Calculated properties

Compound; Symmetry; Functional; Result; experiment
tetragonal Sc3SiO; P4/mbm, #127; DFT (PBEsol); "elastic stiffness coefficient c33 194.0 GPa; elastic stiffness coefficient c44 56.87 GPa; maximum zone-centre vibrational frequency of the computational cell 484.5 cm^-1; Poisson's ratio (Hill) 0.261; polycrystalline longitudinal sound velocity 7.470 km/s; speed of sound (shear waves, polycrystal) 4.252 km/s"; -
tetragonal BaPbSe2; P4/mmm, #123; WC; "elastic stiffness coefficient c33 117.7 GPa; elastic stiffness coefficient c44 12.38 GPa; Poisson's ratio (Hill) 0.285; polycrystalline longitudinal sound velocity 3.502 km/s; speed of sound (shear waves, polycrystal) 1.919 km/s; Debye temperature ΘD from the average sound velocity 200.2 K"; -
La2CdO2; I4/mmm; vdW-DF-cx; "elastic stiffness coefficient c33 78.65 GPa; elastic stiffness coefficient c44 20.38 GPa; Poisson's ratio (Hill) 0.299; polycrystalline longitudinal sound velocity 3.990 km/s; speed of sound (shear waves, polycrystal) 2.138 km/s; Debye temperature ΘD from the average sound velocity 253.2 K"; -
hexagonal ScNiGe; P-62m, #189; DFT (PBEsol); "elastic stiffness coefficient c33 224.8 GPa; elastic stiffness coefficient c44 92.66 GPa; Poisson's ratio (Hill) 0.266; polycrystalline longitudinal sound velocity 6.035 km/s; speed of sound (shear waves, polycrystal) 3.408 km/s; Debye temperature ΘD from the average sound velocity 457.9 K"; -
hexagonal Hf4SnC2As; P-6m2, #187; DFT (PBEsol); "elastic stiffness coefficient c33 302.6 GPa; elastic stiffness coefficient c44 123.5 GPa; Poisson's ratio (Hill) 0.231; polycrystalline longitudinal sound velocity 5.057 km/s; speed of sound (shear waves, polycrystal) 2.991 km/s; Debye temperature ΘD from the average sound velocity 389.7 K"; -
BaPt2Zn4; I4/mmm; HSE06 hybrid DFT; "elastic stiffness coefficient c33 242.2 GPa; elastic stiffness coefficient c44 31.78 GPa; Poisson's ratio (Hill) 0.321; polycrystalline longitudinal sound velocity 3.789 km/s; speed of sound (shear waves, polycrystal) 1.945 km/s; Debye temperature ΘD from the average sound velocity 248.5 K"; -
tetragonal Li2Be2PBi; P4mm, #99; DFT (PBEsol); "elastic stiffness coefficient c33 83.55 GPa; elastic stiffness coefficient c44 29.59 GPa; Poisson's ratio (Hill) 0.346; polycrystalline longitudinal sound velocity 3.920 km/s; speed of sound (shear waves, polycrystal) 1.904 km/s; Debye temperature ΘD from the average sound velocity 254.2 K"; -
Rh5Zn; P4/mmm; DFT (PBEsol); "elastic stiffness coefficient c33 346.4 GPa; elastic stiffness coefficient c44 159.1 GPa; Poisson's ratio (Hill) 0.276; polycrystalline longitudinal sound velocity 6.027 km/s; speed of sound (shear waves, polycrystal) 3.351 km/s; Debye temperature ΘD from the average sound velocity 467.4 K"; -
tetragonal AuGa5Te8; P-42m, #111; DFT (PBEsol); "elastic stiffness coefficient c33 48.73 GPa; elastic stiffness coefficient c44 21.03 GPa; Poisson's ratio (Hill) 0.279; polycrystalline longitudinal sound velocity 3.086 km/s; speed of sound (shear waves, polycrystal) 1.710 km/s; Debye temperature ΘD from the average sound velocity 182.7 K"; -
La2PAs; R-3m; DFT (PBEsol); "elastic stiffness coefficient c33 115.0 GPa; elastic stiffness coefficient c44 60.30 GPa; Poisson's ratio (Hill) 0.253; polycrystalline longitudinal sound velocity 4.805 km/s; speed of sound (shear waves, polycrystal) 2.764 km/s; Debye temperature ΘD from the average sound velocity 302.4 K"; -
HfAu4; I4/m; DFT (PBEsol); "elastic stiffness coefficient c33 209.8 GPa; elastic stiffness coefficient c44 73.96 GPa; Poisson's ratio (Hill) 0.378; polycrystalline longitudinal sound velocity 3.600 km/s; speed of sound (shear waves, polycrystal) 1.593 km/s; Debye temperature ΘD from the average sound velocity 206.6 K"; -
tetragonal Ba4Ge3O10; I4/mmm, #139; DFT (PBEsol); "elastic stiffness coefficient c33 211.9 GPa; elastic stiffness coefficient c44 62.90 GPa; Poisson's ratio (Hill) 0.260; polycrystalline longitudinal sound velocity 5.741 km/s; speed of sound (shear waves, polycrystal) 3.268 km/s; Debye temperature ΘD from the average sound velocity 459.7 K"; -
MgGeTe2; R-3m; DFT (PBEsol); "elastic stiffness coefficient c33 80.66 GPa; elastic stiffness coefficient c44 37.18 GPa; Poisson's ratio (Hill) 0.255; polycrystalline longitudinal sound velocity 4.104 km/s; speed of sound (shear waves, polycrystal) 2.355 km/s; Debye temperature ΘD from the average sound velocity 262.8 K"; -
tetragonal Zr3Sc3Ru2Rh4; I4/mmm, #139; DFT (PBEsol); "elastic stiffness coefficient c33 264.2 GPa; elastic stiffness coefficient c44 60.41 GPa; Poisson's ratio (Hill) 0.337; polycrystalline longitudinal sound velocity 5.474 km/s; speed of sound (shear waves, polycrystal) 2.712 km/s; Debye temperature ΘD from the average sound velocity 355.1 K"; -
hexagonal ordered Ti3In0.5Ga0.5; P-6m2, #187; DFT (PBEsol); "elastic stiffness coefficient c33 238.4 GPa; elastic stiffness coefficient c44 46.99 GPa; Poisson's ratio (Hill) 0.317; polycrystalline longitudinal sound velocity 5.689 km/s; speed of sound (shear waves, polycrystal) 2.945 km/s; Debye temperature ΘD from the average sound velocity 384.6 K"; -
La2NiC2; I4/mmm; HSE06 hybrid DFT; "elastic stiffness coefficient c33 195.3 GPa; elastic stiffness coefficient c44 20.80 GPa; Poisson's ratio (Hill) 0.331; polycrystalline longitudinal sound velocity 4.779 km/s; speed of sound (shear waves, polycrystal) 2.404 km/s; Debye temperature ΘD from the average sound velocity 302.5 K"; -
β-BaHfP2O8; -; DFT (PBEsol); "elastic stiffness coefficient c33 84.26 GPa; elastic stiffness coefficient c44 44.95 GPa; Poisson's ratio (Hill) 0.249; polycrystalline longitudinal sound velocity 5.259 km/s; speed of sound (shear waves, polycrystal) 3.042 km/s; Debye temperature ΘD from the average sound velocity 409.6 K"; -
hexagonal Hf4AuC2P; P-6m2, #187; DFT (PBEsol); "elastic stiffness coefficient c33 318.8 GPa; elastic stiffness coefficient c44 80.95 GPa; Poisson's ratio (Hill) 0.294; polycrystalline longitudinal sound velocity 4.796 km/s; speed of sound (shear waves, polycrystal) 2.589 km/s; Debye temperature ΘD from the average sound velocity 345.9 K"; -
tetragonal NaHgSbSe4; I-4, #82; HSE06 hybrid DFT; "elastic stiffness coefficient c33 19.19 GPa; elastic stiffness coefficient c44 6.12 GPa; Poisson's ratio (Hill) 0.360; polycrystalline longitudinal sound velocity 2.136 km/s; speed of sound (shear waves, polycrystal) 0.998 km/s; Debye temperature ΘD from the average sound velocity 103.5 K"; -
rhombohedral Ta2NbMo3; R-3m, #166; DFT (PBEsol); "elastic stiffness coefficient c33 336.2 GPa; elastic stiffness coefficient c44 65.31 GPa; isotropically averaged Drude plasma energy 4.239 eV; free-carrier plasma energy in the ab plane 4.382 eV; intraband plasma frequency ωp (E ∥ c) 3.938 eV; directionally averaged resistivity–mean free path product 12.40 10⁻¹⁶ Ω m²"; -
trigonal ZnLaNi2As2; P-3m1, #164; DFT (PBEsol); "elastic stiffness coefficient c33 177.6 GPa; elastic stiffness coefficient c44 47.53 GPa; isotropically averaged Drude plasma energy 3.401 eV; free-carrier plasma energy in the ab plane 3.489 eV; intraband plasma frequency ωp (E ∥ c) 3.217 eV; directionally averaged resistivity–mean free path product 15.53 10⁻¹⁶ Ω m²"; -
tetragonal SrCaZn; P4/nmm, #129; HSE06 hybrid DFT; "elastic stiffness coefficient c33 34.51 GPa; elastic stiffness coefficient c44 10.47 GPa; Poisson's ratio (Hill) 0.312; polycrystalline longitudinal sound velocity 3.313 km/s; speed of sound (shear waves, polycrystal) 1.731 km/s; Debye temperature ΘD from the average sound velocity 174.2 K"; -
Zr4RuCu; P4/mmm; DFT (PBEsol); "elastic stiffness coefficient c33 177.8 GPa; elastic stiffness coefficient c44 63.90 GPa; isotropically averaged Drude plasma energy 4.050 eV; free-carrier plasma energy in the ab plane 4.585 eV; intraband plasma frequency ωp (E ∥ c) 2.678 eV; directionally averaged resistivity–mean free path product 13.50 10⁻¹⁶ Ω m²"; -
tetragonal V4WRu; P4/mmm, #123; DFT (PBEsol); "elastic stiffness coefficient c33 423.4 GPa; elastic stiffness coefficient c44 74.37 GPa; isotropically averaged Drude plasma energy 5.921 eV; free-carrier plasma energy in the ab plane 6.346 eV; intraband plasma frequency ωp (E ∥ c) 4.961 eV; directionally averaged resistivity–mean free path product 8.959 10⁻¹⁶ Ω m²"; -
rhombohedral Ca2Ir3Si; R-3m, #166; DFT (PBEsol); "elastic stiffness coefficient c33 251.7 GPa; elastic stiffness coefficient c44 47.13 GPa; isotropically averaged Drude plasma energy 3.752 eV; free-carrier plasma energy in the ab plane 3.470 eV; intraband plasma frequency ωp (E ∥ c) 4.260 eV; directionally averaged resistivity–mean free path product 14.80 10⁻¹⁶ Ω m²"; -
trigonal Sn3TeSe5; P3m1, #156; rVV10; "elastic stiffness coefficient c33 32.28 GPa; elastic stiffness coefficient c44 8.03 GPa; Poisson's ratio (Hill) 0.324"; -
hexagonal TiWCAs; P63mc, #186; DFT (PBEsol); "elastic stiffness coefficient c33 330.9 GPa; elastic stiffness coefficient c44 174.8 GPa; Poisson's ratio (Hill) 0.259; polycrystalline longitudinal sound velocity 6.110 km/s; speed of sound (shear waves, polycrystal) 3.485 km/s; Debye temperature ΘD from the average sound velocity 491.1 K"; -
hexagonal Hf2ZrVN4; P-6m2, #187; DFT (PBEsol); "elastic stiffness coefficient c33 543.2 GPa; elastic stiffness coefficient c44 102.3 GPa; Poisson's ratio (Hill) 0.285; polycrystalline longitudinal sound velocity 6.588 km/s; speed of sound (shear waves, polycrystal) 3.614 km/s; Debye temperature ΘD from the average sound velocity 543.0 K"; -
tetragonal Rh2PdSi2; P4/mbm, #127; DFT (PBEsol); "elastic stiffness coefficient c33 405.6 GPa; elastic stiffness coefficient c44 73.11 GPa; Poisson's ratio (Hill) 0.350; polycrystalline longitudinal sound velocity 6.058 km/s; speed of sound (shear waves, polycrystal) 2.909 km/s; Debye temperature ΘD from the average sound velocity 411.8 K"; -
hexagonal Ba2CuZnGe2; P-6m2, #187; DFT (PBEsol); "elastic stiffness coefficient c33 77.88 GPa; elastic stiffness coefficient c44 26.99 GPa; isotropically averaged Drude plasma energy 3.180 eV; free-carrier plasma energy in the ab plane 3.870 eV; directionally averaged resistivity–mean free path product 27.64 10⁻¹⁶ Ω m²; in-plane ρ0 × λ (⊥ c) 19.00 10⁻¹⁶ Ω m²"; -
trigonal SrLaPt2Sb2; P-3m1, #164; DFT (PBEsol); "elastic stiffness coefficient c33 75.64 GPa; elastic stiffness coefficient c44 30.37 GPa; Poisson's ratio (Hill) 0.341; polycrystalline longitudinal sound velocity 3.517 km/s; speed of sound (shear waves, polycrystal) 1.730 km/s; Debye temperature ΘD from the average sound velocity 196.2 K"; -
ScAl3; R-3m; DFT (PBEsol); "elastic stiffness coefficient c33 193.6 GPa; elastic stiffness coefficient c44 74.65 GPa; Poisson's ratio (Hill) 0.177; polycrystalline longitudinal sound velocity 7.914 km/s; speed of sound (shear waves, polycrystal) 4.957 km/s; Debye temperature ΘD from the average sound velocity 633.4 K"; ScAl3 (Pm-3m): Poisson's ratio 0.201